Task: estimate the r2SCAN result for the (110) surface plane of W₂Mo in Cmme (slab thickness = 3.8 Å).
Answer: work function φ 4.16 eV

Q: What does PBE give for a (100)-oriented film of TaMo (approximately 10 Å thick)?
A: The a-axis length is 4.482 Å, the lattice constant b is 4.661 Å, the mean distance to the closest neighbouring atom is 2.696 Å and the distance between the outermost atomic planes is 7.929 Å.

Q: What does LDA give for the neutral point defect Se_S (site 4 of 6) in Hf₃ZrS₆Se₂ in Cm (24-atom supercell, elemental reference states) (remark: doubtful: it includes the strain energy of another functional's geometry)?
A: The E_form is 0.70 eV.

Q: What does r2SCAN give for the point defect Br_I in a sheet of zinc iodide (ZnI₂) (1 of 24 replaced)?
A: The computed maximum gap around the Fermi energy is 3.287 eV and the computed gap between the highest occupied and lowest unoccupied levels is 3.287 eV.

Q: What does HSE06 give for ordered Mg₀.₇₅Zn₀.₂₅O in Pm3̄m?
A: The computed maximum gap around the Fermi energy is 3.931 eV and the computed gap between the highest occupied and lowest unoccupied levels is 3.931 eV.

Task: estimate the MACE-MPA-0 (machine-learned potential) result for the point defect Ni_Zn in hcp zinc in P6₃/mmc (1 of 36 replaced).
Answer: substitution energy -0.63 eV

Q: What does LDA give for the (110) surface plane of ordered Sn₀.₅Ge₀.₅ in F4̄3m (slab thickness 4.3 Å, H-passivated)?
A: The E_surf with the bulk solid and H₂ molecules as reference states is 0.242 J m⁻².

Task: estimate the PBE+D3(BJ) result for a nanosheet of 2H-tin disulfide (4L).
Answer: IP 6.63 eV
Experimentally, SnS2 (P-3m1) has an ionisation energy of 6.44 eV (single crystal, 300 K, slight surface contamination, possible band bending, XPS).

Q: What does WC give for a nanosheet of Mo₂SeS₂Te (remark: doubtful: it includes the strain energy of another functional's geometry)?
A: The alloy formation energy referenced to the corresponding Mo₂S₃Te and Mo₂Se₃Te sheets is -4.315 meV/atom.

Task: estimate the PBE result for the point defect Cd_Al (next to 3 As and 1 Bi) in Ga₂Al₂As₃Bi in Pm (dopant: Cd, 25%).
Answer: computed gap between the highest occupied and lowest unoccupied levels 0.000 eV

Task: estimate the LDA result for chalcopyrite magnesium silicon nitride in I4̄2d.
Answer: computed band gap 3.51 eV
In the lab, MgSiN2 (wurtzite-type superstructure, orthorhombic, Pna21) shows a band gap of 5.6 eV (powder, X-ray absorption and emission spectroscopy).

Q: What does PBEsol give for the (112̄0) surface plane of Zn₃S₂Se in R3m (slab thickness = 3.9 Å)?
A: The electron affinity is 3.19 eV.

Task: estimate the revPBE result for the point defect Ge_B in KBBF (KBe₂BO₃F₂) (1 of 4 replaced).
Answer: computed maximum gap around the Fermi energy 3.806 eV and computed gap between the highest occupied and lowest unoccupied levels 1.120 eV
Measurements on undoped KBe2BO3F2 (R32) find an optical gap of 8.45 eV (UV absorption edge).

Task: estimate the TPSS result for WVS₄ in P6̄m2.
Answer: DOS near EF (about ±0.4 eV) 0.206 states/eV per atom, spin polarization around the Fermi energy -31.91 % and largest local magnetic moment (spin contribution) 0.782 μB

Task: estimate the LDA result for AgCu₂Sn in Cmcm (remark: doubtful).
Answer: DOS near EF (about ±0.2 eV) 0.274 states/eV per atom

Task: estimate the HSE06 result for tetragonal perovskite strontium hafnate.
Answer: computed band gap 5.68 eV
In experiments on SrHfO3 (cubic perovskite, Pm-3m), the band gap is 6.1 eV.